Simulation summary

compound; theory; remark; highest phonon wavenumber at q = 0 (without LO–TO splitting) [cm-1]; experiment
wolframite-type nickel(II) tungstate; HSE06; "not the ground state; without LO-TO splitting"; 915; highest zone-centre phonon = 892 cm⁻¹ (monoclinic wolframite, single crystal, 300 K, polarized Raman scattering)